Simulation summary

Hf2TiCrN4 (P2/m), +1.5% biaxial strain in the (100) plane by DFT (PBE) → volume per atom 10.7 Å^3/atom
KScPb₂O₆ (Amm2, no. 38) by PW91 → volume per atom 16.5 Å^3/atom
Cs₂PtC₂ (P3̄m1, no. 164) by PET-OMat-S (machine-learned potential) → volume per atom 30.1 Å^3/atom [expt.: volume = 28.71 Å³/atom (diffraction)]
Ta₂O₅ (Pmmn, no. 59) by DFT (PBEsol) → volume per atom 13.8 Å^3/atom [expt.: Ta2O5 (Pmmm): volume = 12.73 Å³/atom (diffraction)]
TiNbSi₂ (Immm, no. 71) by PET-MAD-S 1.6 (machine-learned potential) → volume per atom 15.1 Å^3/atom
PtCoPd (Imm2) by PET-OMat-S (machine-learned potential) → volume per atom 14.1 Å^3/atom
VW₃Ge₄Si₄ (Imm2, no. 44), at 5 GPa by DFT (PBE) → volume per atom 14.0 Å^3/atom
Al₂AsP (P3m1, no. 156), P3m1 order with 17% unlike pairs by GFN1-xTB (tight binding) → volume per atom 21.5 Å^3/atom
ZrTaNb2N4 (P3m1), -1.2% biaxial strain in the (0001) plane by DFT-LDA → volume per atom 10.4 Å^3/atom
TiTaAl2 (C2/m) by MACE-MPA-0 (machine-learned potential) → volume per atom 16.3 Å^3/atom
chalcopyrite ZnSnAs₂ by DFT (PBEsol) → volume per atom 25.1 Å^3/atom [expt.: volume = 25.04 Å³/atom (diffraction)]
LiH (Fm3̄m, no. 225) by DFT (PBEsol) → volume per atom 7.8 Å^3/atom [expt.: volume = 8.16 Å³/atom (diffraction)]
LaAuCdCu (F-43m) by SevenNet-l3i5 (machine-learned potential) → volume per atom 22.2 Å^3/atom
fcc Al, started as I4/mmm by revPBE+D3(BJ) → volume per atom 15.5 Å^3/atom [expt.: volume = 16.60 Å³/atom (diffraction)]
Hf₃TiAl₂C₂ (P3m1, no. 156), +1.5% biaxial strain in the (10-10) plane by r2SCAN meta-GGA → volume per atom 16.2 Å^3/atom
hcp Cu (P63/mmc) by PET-OMAD-S (machine-learned potential) → volume per atom 11.3 Å^3/atom [expt.: Cu (Fm-3m): volume = 11.58 Å³/atom (diffraction)]
β-SnSe (Cmcm) by DFT-LDA → volume per atom 25.5 Å^3/atom [expt.: SnSe (Fm-3m): volume = 27.27 Å³/atom (diffraction)]
anatase TiO₂ (I4₁/amd, no. 141), +3% biaxial strain in the (001) plane by DFT (PBEsol) → volume per atom 11.5 Å^3/atom [expt.: unstrained TiO2 (I41/amd): volume = 11.36 Å³/atom (diffraction)]
HfZrTi₂O₈ (P4̄m2, no. 115), -2.4% biaxial strain in the (110) plane by PET-OMAD-S (machine-learned potential) → volume per atom 12.4 Å^3/atom
Mo₂SSe₂Te (Cm, no. 8), at 4 GPa by MACE-MPA-0+D3(BJ) (machine-learned potential) → volume per atom 19.3 Å^3/atom
HfN (P6₃/mmc, no. 194) by PET-OMat-S (machine-learned potential) → volume per atom 11.7 Å^3/atom [expt.: HfN (Fm-3m): volume = 11.53 Å³/atom (diffraction)]
CuTaO₃ (R3̄c, no. 167) by vdW-DF-C09 → volume per atom 11.0 Å^3/atom
BaSrTi₂O₆ (Fm3̄m, no. 225) by SevenNet-l3i5+D3(BJ) (machine-learned potential) → volume per atom 12.5 Å^3/atom
HfNb2N3 (P-3m1) by MACE-MPA-0 (machine-learned potential) → volume per atom 11.2 Å^3/atom
GeTi₂O₆ (C2, no. 5) by DFT (PBE) → volume per atom 17.6 Å^3/atom
InGaN₂ (P4/mmm, no. 123), at 10 GPa by DFT (PBEsol) → volume per atom 10.7 Å^3/atom
BiSbTe₃ (C2/m, no. 12) by PBE+D3(BJ) → volume per atom 31.7 Å^3/atom
OsSnO (Pmn2₁, no. 31) by MACE-MPA-0+D3(BJ) (machine-learned potential) (remark: doubtful: it relaxed to a cell whose proportions differ from the given one's by over 8%) → volume per atom 14.9 Å^3/atom
InAlSb2 (P3m1), +2% uniaxial strain along [11-20] by DFT-LDA → volume per atom 31.2 Å^3/atom
CrMoN₂ (Pmm2, no. 25), -1% biaxial strain in the (001) plane by DFT (PBE) → volume per atom 9.0 Å^3/atom
Bi₂ScAlO₆ (P4/mmm, no. 123), at 10 GPa by DFT (PBEsol) → volume per atom 11.2 Å^3/atom
InGe₂TaO₆ (P4/mmm, no. 123) by MACE-MPA-0 (machine-learned potential) → volume per atom 13.8 Å^3/atom